Crystal  Space group  System  Method  Remark  Result  measured
Mg3ZnGa3  C2/m  gap: HSE06  Meep, on r2SCAN  -  mask's best-focus shift between two pitches 19.7 nm; image contrast of the mask's dense lines 94.0 %  -
pyrochlore Y2Pt2O7  -  gap: HSE06, wavelength: 276, period: 100, width: 30, height: 150  r2SCAN with the gap of HSE06, with independent particles  -  n (film, λ = 276 nm) 3.29; imaginary part of the film's refractive index at 276 nm 0.29  -
Zr5TaN6  No. 12  -  DFT-r2SCAN  -  shear elastic modulus 155 GPa; Young modulus 392 GPa  -
Li2ZnSnSe4  No. 7  -  r2SCAN+rVV10  -  a-axis lattice thermal conductivity at 300 K (r2SCAN, phonon BTE) 5.28 W/m-K; phonon thermal conductivity along b at 300 K from r²SCAN Boltzmann transport calculations 4.60 W/m-K; lattice thermal conductivity κL in the c direction at 300 K from the phonon BTE with the r2SCAN functional 4.83 W/m-K; Λ at κ_cum/κL = 0.5 (r2SCAN phonon BTE, 300 K) 92.5 nm; direction-averaged phonon thermal conductivity of the isotopically pure crystal at 300 K from the Boltzmann transport equation with r2SCAN 4.86 W/m-K; four-phonon contribution to the total scattering rate of heat-carrying phonons at 300 K (dispersion-corrected r2SCAN) 15.2 %  -
AgNiPd2O6  No. 12  -  DFT-r2SCAN  -  computed bandgap 0.45 eV  -
Ga3AlO6  P-1  -  DFT-r2SCAN  -  maximum directional lattice thermal conductivity at 300 K from the Boltzmann transport equation with r2SCAN 17.49 W/m-K  -
Mg2InPN4  No. 31  -  DFT-HSE06  -  atomic volume 11.8 Å3/atom  -
TiNb2C3  No. 164  spin-orbit: if heavy  DFT-r2SCAN  -  ρph(300 K) along the best-conducting direction (r2SCAN, SOC-corrected where applicable) 21.16 μΩ-cm; ratio of worst-direction to best-direction resistivity in r2SCAN, after any SOC correction 1.07; r2SCAN Ziman electron-phonon resistivity at 77 K, SOC-corrected where applicable 2.06 μΩ-cm; r2SCAN phonon-limited temperature coefficient of resistivity α at 300 K with any correction for spin-orbit coupling 0.437 % per K; electron Drude lifetime τD at T = 300 K from r2SCAN, with spin–orbit correction if any 5.8 fs; plasma frequency (r2SCAN, with any SOC correction) 6.20 eV  -
Tl2Mn2O7  No. 227  share: 10  HSE06 with 10% exact exchange  -  HSE06 bandgap (10% HF exchange) 0.00 eV  optical gap 1.6 eV (polycrystal, 295 K, interband onset of optical conductivity)
KBO2  No. 167  temperature: 300, mass of: K, mass: 7.0  Boltzmann equation in r2SCAN, with K's mass set to 7  -  relative coherence contribution to the lattice thermal conductivity at 300 K (BTE, r2SCAN, one element's mass changed) 25.51 %; r2SCAN BTE 4ph share of heat-carrying phonon scattering at T = 300 K with mass substitution on one element 34.1 %; Λ50 at 300 K (phonon BTE, r2SCAN, mass of one element changed) 11.4 nm; κph,a (300 K, r2SCAN BTE, modified mass for one atomic species) 1.53 W/m-K; phonon thermal conductivity along the b axis at T = 300 K from r²SCAN Boltzmann transport calculations with the mass of one atomic species modified 1.53 W/m-K; phonon thermal conductivity in the c direction at 300 K from the BTE with r2SCAN force constants and one element assigned a different mass 1.21 W/m-K  -
Sr3In2P4  Pnnm  -  ensemble Monte Carlo (on r2SCAN's valleys corrected by HSE06)  -  electron mobility parallel to the electric field at 600 K (Monte Carlo) 210 cm²/(V s); average energy per electron at 600 K in an electric field of 100 kV/cm 0.318 eV; average electron velocity over the first 50 nm at 100 kV/cm and 600 K 1.05 10⁷ cm/s; 600 K electron drift velocity under an applied field of 100 kV/cm 0.90 10⁷ cm/s  -
Ba3W2O9  R-3c  temperature: 900, bands: hse06, doping: 19  r2SCAN's bands fitted to HSE06's (with spin-orbit coupling)  -  HSE06+SOC band gap of the bands used (negative for band overlap) 4.98 eV  -
In2MoO6  No. 136  -  r2SCAN+U  -  atomic volume 12.3 Å3/atom  -
La2PtSi2  C2/m  -  DFT-r2SCAN  -  total magnetic moment per atom 0.00 μB per atom  -
ordered Ta2Se0.5S0.5  No. 99  -  r2SCAN+rVV10  -  ρ 12.91 g/cc; energy above the convex hull of competing phases 31 meV/atom; crystal binding energy relative to isolated atoms 7.07 eV atom⁻¹; N(EF) 0.59 per eV per atom  -
Ti5C4N  No. 166  -  DFT-r2SCAN  -  bulk modulus B0 269 GPa  -
zircon ThGeO4  -  -  HSE06 with spin-orbit coupling  -  computed bandgap 5.73 eV  -
Ge2SiSb3  No. 12  temperature: 300  Boltzmann equation in the hybrid HSE06+D3  relaxed again to an a axis 7% shorter than its try's  direction-averaged lattice thermal conductivity κ_lat at 300 K from the HSE06 phonon BTE 7.55 W/m-K; HSE06 Boltzmann-transport lattice thermal conductivity κl along the poorest-conducting direction at 300 K 3.52 W/m-K; highest-to-lowest directional ratio of lattice thermal conductivity κl at 300 K obtained by solving the BTE with HSE06 3.55; average phonon broadening relative to mode frequency at 300 K from the BTE with the HSE06 hybrid functional 0.60 %; κC/(κP + κC) at 300 K (phonon BTE, HSE06) 1.00 %  -
Sr6PdAu2  No. 58  -  DFT-r2SCAN  -  atomic volume 41.0 Å3/atom  -
NiCd  No. 123  -  DFT-r2SCAN  -  E_f 0.08 eV atom⁻¹  -
Ca6N3I2Cl  No. 164  temperature: 300, grain: 20, mass of: Cl, mass: 79.9  Boltzmann equation in r2SCAN, with Cl's mass set to 79.9  -  mean phonon thermal conductivity κph for 20 nm grains at 300 K from the Boltzmann transport equation with r2SCAN force constants and an altered mass for one atomic species 2.18 W/m-K  -
Mg2ZnAs2  P3m1  temperature: 900, bands: hse06, carriers: holes, doping: 19  r2SCAN's bands fitted to HSE06's (with spin-orbit coupling)  -  E_CBM − E_VBM of the bands used (HSE06+SOC) 1.07 eV  -
SrSi2  No. 191  -  DFT-r2SCAN  -  total magnetic moment per atom 0.00 μB per atom  -
Sc2Al  P63/mmc  -  DFT-PBEsol  -  mean linear thermal expansion coefficient at 300 K (full QHA, PBEsol) 11.4 ppm/K; fraction of the positive expansion contribution compensated by NTE modes (mode Grüneisen parameter γi < 0) at 300 K, calculated with PBEsol 0.00 %  -
HfVGe  No. 139  (114)-oriented surface  DFT-r2SCAN  -  vacuum work function 3.99 eV  -
Sr-celsian (SrAl2Si2O8)  No. 15  -  DFT-r2SCAN  -  bulk modulus B0 91 GPa  bulk modulus 84 GPa (monoclinic feldspar, single crystal, single-crystal XRD in diamond-anvil cell)
CsErZnTe3  Cmcm  -  r2SCAN+rVV10  -  atomic volume 35.0 Å3/atom  volume 35.01 Å³/atom (153 K, diffraction)
Ba4O3  No. 166  (01-18)-oriented surface  r2SCAN+rVV10  -  E_surf 0.43 J/m2  -
CeIrSi3  No. 107  -  DFT-r2SCAN  -  ρ 7.84 g/cc; energy above the convex hull of competing phases -59 meV/atom; crystal binding energy relative to isolated atoms 5.91 eV atom⁻¹; N(EF) 0.33 per eV per atom  -
Ag4GeTe4  No. 63  -  DFT-r2SCAN  -  atomic volume 29.0 Å3/atom  -
Y3Sb2Te  No. 71  (105)-oriented surface  r2SCAN+rVV10  -  vacuum work function 3.38 eV  -
Zr2TlC  P63/mmc  -  DFT-r2SCAN  -  E_f -0.75 eV atom⁻¹  -